Compound & Space group & System & measured & Method & Result \\
\hline
rubidium potassium palladium arsenide (RbKPdAs$_{2}$) & Cmcm & - & - & HSEsol & net moment 0.00 μB per atom \\
Li2Mn2Hg13O3 & Cm & - & - & r2SCAN meta-GGA & density 11.44 g/cm³; cohesive energy 1.87 eV/atom; states at Fermi level 0.24 per eV per atom \\
vanadium tungsten carbide (VW$_{4}$C$_{5}$) & R$\bar{3}$m & - & - & r2SCAN meta-GGA & bulk modulus 378 GPa \\
Yb2CuAgSb2 & P3m1 & no spin & - & r2SCAN meta-GGA & volume 23.0 Å³ per atom \\
Tl2S3 & Cmc21 & - & - & r2SCAN+rVV10 & volume 26.0 Å³ per atom \\
lanthanum iron osmium nitride (La$_{2}$FeOsN$_{5}$) & P4/mmm & - & - & r2SCAN meta-GGA & volume 12.8 Å³ per atom \\
cubic K$_{2}$PtI$_{6}$ & - & - & K2PtI6 (P4/mnc): optical gap 1.36 eV (powder) & HSE06 hybrid DFT & theoretical least direct gap 0.98 eV \\
lithium sulfide (Li$_{2}$S) & P6$_{3}$/mmc & - & - & HSE06 hybrid DFT & theoretical least direct gap 4.67 eV \\
calcium cobalt technetium oxide (CaCoTc$_{2}$O$_{6}$) & Pc & - & - & r2SCAN+U & net moment 0.30 μB per atom \\
NbSn$_{12}$ intermetallic & Cmmm & - & - & r2SCAN meta-GGA & volume 27.6 Å³ per atom \\
SrRh6As4 & P-6m2 & - & - & DFT (PBE) & density 9.38 g/cm³; cohesive energy 4.96 eV/atom; states at Fermi level 0.51 per eV per atom \\
LaAgAu intermetallic & Pnma & - & - & DFT (PBEsol) & net moment 0.00 μB per atom \\
Co4Fe5Ge3O16 & C2 & - & - & HSE06 hybrid DFT & theoretical least direct gap 0.87 eV; density 5.61 g/cm³ \\
CaMgZnN2 & P2/m & - & - & r2SCAN meta-GGA & volume 12.6 Å³ per atom \\
KCaO$_{6}$(O$_{2}$) & I$\bar{4}$c2 & compare: mixture & - & RPBE & band gap in RPBE 0.80 eV \\
rubidium lanthanum fluoride (RbLaF$_{4}$) & Pnma & - & volume 16.84 Å³/atom (295 K, diffraction) & HSE06 hybrid DFT & volume 17.0 Å³ per atom \\
V2FePt3 & Cmmm & double counting: fixed, kelvin: 600 & - & PBEsol+DMFT at 600 K with a fixed double counting & magnetic ions' share of the states at the poorer edge of the gap by DMFT, taken as 0 if there is no gap or a wide band sets it 0.0 % \\
CaPt intermetallic & P6$_{3}$/mmc & - & - & HSE06 hybrid DFT & theoretical band gap 0.00 eV \\
LuPdGa intermetallic & P$\bar{6}$2m & - & - & r2SCAN meta-GGA & energy of formation -0.90 eV per atom \\
β-Fe$_{2}$O(PO$_{4}$) & I4$_{1}$/amd & - & volume 11.08 Å³/atom (293 K, diffraction) & HSE06 hybrid DFT & volume 11.2 Å³ per atom \\
Mn$_{3}$Si$_{4}$O$_{12}$ & P4/nbm & - & - & r2SCAN+U+rVV10 & lead of parallel spins over the best other order -1 meV per magnetic atom \\
PdI2Br & Fddd, no. 70 & - & - & r2SCAN+rVV10 & volume 29.6 Å³ per atom \\
potassium platinum arsenide (KPtAs) & P2$_{1}$/c & spin-restricted & - & r2SCAN meta-GGA & energy of formation -0.65 eV per atom \\
Li5V2Mo3O10 & P-1 & - & - & r2SCAN+U+rVV10 & density 5.06 g/cm³; energy above competing phases 6 meV/atom \\